Crystal, Space group, Case, measured, Method, Remark, Result
SO₂, Aea2, -, -, PBEsol+D3(BJ), -, directional harmonic mean hole mass ⟨1/mh*⟩⁻¹ 2.109 m₀
PtPd6Hg, P4/mmm, -, -, PET-OMat-S (machine-learned potential), -, lowest optical phonon frequency at Γ (imaginary shown as negative) 74.94 cm^-1
ordered Cd₀.₇₅Zn₀.₂₅Se₀.₇₅Te₀.₂₅, Pmm2, -, -, vdW-DF, -, mean atomic volume 31.7 A^3/atom
Mg2Zn5O7, Imm2, Imm2 order with 43% unlike pairs, -, r2SCAN, -, ΔEf -2.01 eV/atom
Gd₂BiO₂, I4/mmm, "+2% biaxial strain in the (001) plane, other dimensions held", -, PBEsol, -, magnetization M 2.79 Bohr magnetons per atom
Sr₃SiS, Pm3̄m, -, -, r2SCAN, -, mean atomic volume 34.7 A^3/atom
NbMn₂Te₆, C2/m, -, -, PBEsol, -, magnetization M 0.50 Bohr magnetons per atom
NaGaCl3Br, Cm, -2.4% uniaxial strain along [010], -, PBEsol, doubtful, directional harmonic mean hole mass ⟨1/mh*⟩⁻¹ 1.894 m₀
87R-SiC, R3m, +0.75% uniaxial strain along [1-100], unstrained SiC (R3m): volume = 10.34 Å³/atom (diffraction), PBEsol, -, mean atomic volume 10.4 A^3/atom
Na₃AsS₄, Pmn2₁, on the lattice of Ag3AsS4, -, PBE0, -, calculated minimum direct band gap 3.717 eV
Na2LiGaF6, Fm-3m, -, -, rMGGAC, -, calculated minimum direct band gap 7.471 eV
HfSiO₄, Cmmm, "+2.4% biaxial strain in the (010) plane, other dimensions held", -, MACE-MPA-0 (machine-learned potential), -, ΔE vs. the undeformed cell 24.02 meV atom⁻¹; avg. in-plane stress (+ = tension) 14.86 GPa
ZrTiSe2S2, P2/m, +0.75% biaxial strain in the (100) plane, -, HSE06+D3, -, maximum first-shell Se–neighbour separation r_max 2.669 Å; εzz (z normal to the (100) plane) -0.349 %
Ba₃Ag₃Cd₂InGe₆, F222, +2.25% shear strain between [010] and [100], -, r2SCAN, -, DOS within ~0.4 eV of EF 0.247 states/eV per atom; ΔE vs. the undeformed cell 1.581 meV atom⁻¹; shear stress τ 0.930 GPa
Fe4Co2PtNi3, Amm2, -, -, PBEsol, -, ΔEf -0.05 eV/atom
CoNi2Zn, P4/mmm, -, -, r2SCAN, -, magnetization M 0.71 Bohr magnetons per atom
Ba₂Cu₂Cd₂Te₅, C2/m, -, -, AM05, -, calculated Eg 0.66 eV
Cu₃In₂Sn, Amm2, -, -, BEEF-vdW, doubtful: it includes the strain energy of another functional's geometry, ΔEf 0.16 eV/atom
C₁₀H₈Cl₂CuI₂N₂, P1̄, +1% uniaxial strain along [100], -, PBEsol+DMFT, -, largest persistent d-electron local moment in the paramagnet 0.709 μ_B; max. d-shell μ_inst 0.861 μ_B
Y3PdIn5, P-62m, -, -, HSE06, -, c33 125.6 GPa; c44 65.35 GPa; polycrystalline Poisson's ratio ν (Hill average) 0.225; longitudinal sound speed in the polycrystalline material 4.440 km/s; transverse elastic wave velocity in the polycrystal 2.643 km/s; Debye temperature ΘD from the average sound velocity 302.1 K
Al₇P₂As₃Sb₂, R3m, -, -, PBEsol, -, CBM effective mass 0.34 m₀
NaLi₅Se₆, R32, -, -, SevenNet-0 (machine-learned potential), -, lowest optical phonon frequency at Γ (imaginary shown as negative) 50.39 cm^-1
Ti₂Mn₃Al, Cmmm, -, -, PET-OMat-S (machine-learned potential), -, G_VRH 75.05 GPa; VRH Young's modulus 189.5 GPa; polycrystalline Poisson's ratio ν (Hill average) 0.262; longitudinal sound speed in the polycrystalline material 6.238 km/s; transverse elastic wave velocity in the polycrystal 3.540 km/s; Debye temperature ΘD from the average sound velocity 494.8 K
C₆F₈O₄, P1̄, -, -, rVV10, -, mean atomic volume 11.9 A^3/atom
CdSiCl₆, R3̄, -, -, HSE06, -, calculated minimum direct band gap 3.805 eV
ScAg₃As₂O₈, C2/m, +2.4% biaxial strain in the (100) plane, -, HSE06, -, calculated minimum direct band gap 2.896 eV; ΔE vs. the undeformed cell 5.234 meV atom⁻¹; avg. in-plane stress (+ = tension) 2.716 GPa
antiferrodistortive SrTiO₃, -, -2% biaxial strain in the (001) plane, "unstrained SrTiO3 (I4/mcm): a = 5.511, c = 7.796 Å (diffraction); unstrained SrTiO3 (Pm-3m): density = 5.13 g/cm³ (specific gravity)", PBEsol, -, a-axis lattice constant 5.386 Å; unit-cell parameter c 7.934 Å; ρ_calc 5.295 g/cm^3; mean nearest-neighbor separation 2.065 Å; smallest first-neighbour distance of strontium 2.572 Å; maximum first-shell Sr–neighbour separation r_max 2.940 Å
Sr3Nb2O8, R-3m, -, -, HSE06@PBE, -, calculated minimum direct band gap 5.875 eV
A-Gd₂O₃, -, +3.6% shear strain between [11-20] and [1-100], unstrained Gd2O3 (Ia-3): band gap = 5.4 eV (at an unstated temperature), HSE06, "doubtful: the k-points may have missed a band edge, or a crossing of bands", calculated Eg 5.47 eV
In₄GeP₂Te, I4̄2m, -, -, PBEsol, -, G_VRH 24.20 GPa; VRH Young's modulus 62.93 GPa; c11 73.77 GPa; c12 42.66 GPa; c13 41.18 GPa; c33 75.55 GPa
BiIn5S2Te7, Cm, on the lattice of BiSb5S2Te7, -, HSE06+D3(BJ), -, calculated minimum direct band gap 0.842 eV
La₅CoSn, P4/mmm, -1.2% biaxial strain in the (001) plane, -, r2SCAN, -, a-axis lattice constant 4.942 Å; unit-cell parameter c 8.373 Å; ρ_calc 7.081 g/cm^3; mean nearest-neighbor separation 3.110 Å; smallest first-neighbour distance of cobalt 2.956 Å; maximum first-shell Co–neighbour separation r_max 2.956 Å